First-principles data

PBE0 predicts that Ba2La2ZnW2O12 in R-3 has a calculated max. energy gap near E_F of 5.513 eV and a calculated highest occupied to lowest unoccupied eigenvalue gap of 5.513 eV. Measurements on it find a band gap of 3.75 eV (powder, diffuse reflectance).
HSE06 hybrid DFT predicts that a neutral I vacancy (V_I) (next to 1 Cs, 3 In and 2 Tl) in CsTlIn2I4 in P2/m (32 atoms per supercell) has a calculated max. energy gap near E_F of 1.581 eV, a calculated highest occupied to lowest unoccupied eigenvalue gap of 0.525 eV, a total magnetic moment per cell of 1 μB and a largest local magnetic moment (spin contribution) of 0.109 μB.
r2SCAN+D3(BJ) gives a neutral H vacancy (V_H) in LaHBr2 in P63/mmc (32 atoms per supercell) a calculated max. energy gap near E_F of 2.711 eV and a calculated highest occupied to lowest unoccupied eigenvalue gap of 0.997 eV.
HSE06 hybrid DFT predicts that ordered AlAs0.5Sb0.5 in Pmm2 has a calculated max. energy gap near E_F of 1.202 eV and a calculated highest occupied to lowest unoccupied eigenvalue gap of 1.202 eV.
DFT (PBEsol) gives an As-on-Bi substitution (As_Bi) in anti-K2NiF4-type Ca4Bi2O (site fraction 1/10) a calculated max. energy gap near E_F of 0.781 eV and a calculated highest occupied to lowest unoccupied eigenvalue gap of 0.781 eV.
WC predicts that a neutral Cd vacancy (V_Cd) in MgCd2Se3 in Imm2 (30 atoms per supercell) (remark: doubtful: the moment doesn't fit the electron count, so bands are partly filled on this k-mesh) has a calculated max. energy gap near E_F of 1.242 eV and a calculated highest occupied to lowest unoccupied eigenvalue gap of 0.000 eV.
r2SCAN+rVV10 predicts that layered hexagonal MgMoN2 has a calculated max. energy gap near E_F of 0.840 eV and a calculated highest occupied to lowest unoccupied eigenvalue gap of 0.840 eV.
HSE12s gives an As-on-S substitution (As_S) (5-fold site) in yttrium(III) sulfide in Pnma (8.33% As substitution) a calculated max. energy gap near E_F of 0.493 eV, a calculated highest occupied to lowest unoccupied eigenvalue gap of 0.493 eV, a total magnetic moment per cell of 1 μB and a largest local magnetic moment (spin contribution) of 0.490 μB. As measured, undoped Y2S3 (monoclinic, P21/m) has a band gap of 2.58 eV.
HSE06 hybrid DFT gives a Co-on-Ni substitution (Co_Ni) in Hf2ZrNi4Sb4 in I-42m (site fraction 1/16) a calculated max. energy gap near E_F of 0.787 eV, a calculated highest occupied to lowest unoccupied eigenvalue gap of 0.787 eV, a total magnetic moment per cell of 1 μB and a largest local magnetic moment (spin contribution) of 1.254 μB.
HSE06 hybrid DFT gives neutral interstitial H (H_i) in Cs2NaAsBr6 in Fm-3m (30 atoms per supercell) a calculated max. energy gap near E_F of 2.280 eV, a calculated highest occupied to lowest unoccupied eigenvalue gap of 0.458 eV, a total magnetic moment per cell of 1 μB and a largest local magnetic moment (spin contribution) of 0.238 μB.
HSE06 hybrid DFT predicts that Sc4In3N7 in Immm has a calculated max. energy gap near E_F of 2.589 eV and a calculated highest occupied to lowest unoccupied eigenvalue gap of 2.589 eV.
HSE06 hybrid DFT gives a P-on-Sb substitution (P_Sb) in Ga5AlAs5Sb in Cm (site fraction 1/4) a calculated max. energy gap near E_F of 1.426 eV and a calculated highest occupied to lowest unoccupied eigenvalue gap of 1.426 eV.